Computed values

r²SCAN run on Li3PS4 (I-42m) finished: V/N = 19.5 Å3/atom
r2SCAN+U run on CuOsF6 (P-1) finished: V/N = 12.6 Å3/atom
r2SCAN+rVV10 run on PtSnSe (P213) finished: V/N = 20.8 Å3/atom
r2SCAN+rVV10 run on TiSnSi2Se6 (P-31c) finished: V/N = 24.8 Å3/atom
r²SCAN run on Al4GeO8 (P21) finished: V/N = 11.2 Å3/atom
r²SCAN run on TaFeRuIn (F-43m) finished: V/N = 15.5 Å3/atom
r²SCAN run on Y5Ir2Pb (I4/mcm) finished: V/N = 25.8 Å3/atom
r2SCANh run on LiCa2BiTi4O12 (P42mc) finished: V/N = 11.1 Å3/atom
HSE06 run on Al4Rh2O9 (C2/m) finished: V/N = 10.1 Å3/atom
HSE06 run on AgScTe2 (P63mc) finished: V/N = 29.3 Å3/atom
HSE06 run on Th3P4-type Hf3N4 finished: V/N = 10.7 Å3/atom [measured: volume 10.75 Å³/atom (diffraction)]
optB86b-vdW run on Ba8Pt3Cu (R-3m) finished: V/N = 43.5 Å3/atom
r²SCAN run on YAl (Cmcm) finished: V/N = 24.8 Å3/atom
r²SCAN run on Cs2Ge11 (Ama2), no spin finished: V/N = 24.8 Å3/atom
r²SCAN run on Fe7Ga (I4/mmm) finished: V/N = 11.8 Å3/atom
r²SCAN run on CaNiO2 (R-3m) finished: V/N = 11.0 Å3/atom
r²SCAN run on cubic spinel Zn2SiO4 finished: V/N = 9.6 Å3/atom [measured: Zn2SiO4 (R-3): volume 12.46 Å³/atom (diffraction)]
r²SCAN run on NbGa2Al (I4/mmm) finished: V/N = 15.5 Å3/atom
r²SCAN run on AgBiS2 (Pnma) finished: V/N = 25.3 Å3/atom [measured: AgBiS2 (P-3m1): volume 22.79 Å³/atom (diffraction)]
HSE06 run on wolframite-type InTaO4 finished: V/N = 12.1 Å3/atom [measured: volume 11.98 Å³/atom (diffraction)]
r²SCAN run on Rb4NaGaP2 (Ibam) finished: V/N = 42.6 Å3/atom
r²SCAN run on KMgAsO4 (P63) finished: V/N = 16.0 Å3/atom
r2SCAN+U run on LaMoO3 (Pnma) finished: V/N = 13.5 Å3/atom
r²SCAN run on Ni2Ir2Pt (I4/mmm) finished: V/N = 13.1 Å3/atom
r2SCAN+rVV10 run on MgSb3Te2 (P-3m1) finished: V/N = 28.9 Å3/atom
PBEsol run on CaPdSi3 (I4mm) finished: V/N = 17.3 Å3/atom
r²SCAN run on SrPt2Si (R-3m) finished: V/N = 21.2 Å3/atom
r²SCAN run on Rb10O (P4/m), no spin finished: V/N = 76.9 Å3/atom
r²SCAN run on Pd2ThS4 (I41/a) finished: V/N = 20.2 Å3/atom
HSE06 run on γ-MgH2 finished: V/N = 9.9 Å3/atom [measured: MgH2 (P42/mnm): volume 10.27 Å³/atom (diffraction)]
r2SCAN+U run on Mg2TaVO6 (R3) finished: V/N = 10.7 Å3/atom
r2SCAN+rVV10 run on YNbO3 (P21), no spin finished: V/N = 12.6 Å3/atom